First-principles data

GeSb<sub>2</sub>SiTi<sub>2</sub> (P-4m2) / r2SCAN / calculated band gap: 0.00 eV
Ga<sub>4</sub>Pt<sub>2</sub>Sc (R-3m) / vdW-DF3-opt2 / calculated band gap: 0.00 eV
C<sub>2</sub>CsCu (P4<sub>2</sub>/mmc), +0.75% uniaxial strain along [110] / PBEsol+SOC / calculated band gap: 1.67 eV
Na3Hg2In3Te8 (P-4), at 1.5 GPa / DD-r2SCANH / calculated band gap: 1.66 eV
LaNiAl4Ge2 (R-3m), +2% biaxial strain in the (0001) plane / PBEsol / calculated band gap: 0.00 eV
LaO<sub>3</sub>Y (P2<sub>1</sub>/m) / DD-RSH-CAM+SOC / calculated band gap: 5.67 eV
MoTa<sub>4</sub>Ti (C2/m), -1.5% uniaxial strain along [100] / HSE06 / calculated band gap: 0.00 eV
TiNbCAs (P-6m2) / PBEsol+DMFT / calculated band gap: 0.00 eV
ω-Zr (P6/mmm) / HSE06 / calculated band gap: 0.00 eV; vs observed: band gap 0 eV (ω, a metal, no gap)
Al<sub>2</sub>Bi<sub>3</sub>Ga<sub>2</sub>P (Amm2) / r2SCAN+D4 / calculated band gap: 0.00 eV
B<sub>2</sub>PSb (C2/m) / HSE06 / calculated band gap: 0.00 eV
HfN<sub>4</sub>TaTi<sub>2</sub> (I4/mmm), on the lattice of HfZrTi2N4 / HSE06 / calculated band gap: 0.00 eV
InPdTa (Cmcm) / HISS / calculated band gap: 0.00 eV
As<sub>2</sub>CsCuK<sub>2</sub>Rb (R3m) / SCAN+rVV10 / calculated band gap: 0.00 eV
MgP2O6 (P-31m) / LDA / calculated band gap: 6.12 eV
CuScSe<sub>3</sub>Zn (Cm), on the lattice of CuZnGaSe3 / HSE06 / calculated band gap: 2.24 eV
MoNiSi<sub>2</sub> (Cm) / MVS / calculated band gap: 0.00 eV
orthorhombic AgAlO<sub>2</sub>, +3.6% shear strain between [001] and [010] / DD-RSH-CAM (remark: doubtful: differences from other cells or methods may come from unequal k-meshes, smearings or other settings) / calculated band gap: 3.96 eV; vs observed: AgAlO2 (Pna21): optical gap 2.95 eV (at an unstated temperature, on a powder)
BrI<sub>3</sub>Sn (P2<sub>1</sub>), at 4 GPa / CAM-B3LYP / calculated band gap: 4.40 eV
Al<sub>3</sub>Fe<sub>2</sub>Ga (C2), +0.5% biaxial strain in the (001) plane / r2SCAN / calculated band gap: 0.37 eV
N<sub>6</sub>Nb<sub>5</sub>Ta (P-62m) / HSEsol / calculated band gap: 0.00 eV
La<sub>4</sub>S<sub>3</sub>Sn (I4/mmm) / HSE06 / calculated band gap: 0.00 eV
Al<sub>2</sub>RuW (I4/mmm), on the lattice of WRuNi2 / HSE06 / calculated band gap: 0.00 eV
BaSr2Pd6Sn3 (C2/m) / PBEsol / calculated band gap: 0.00 eV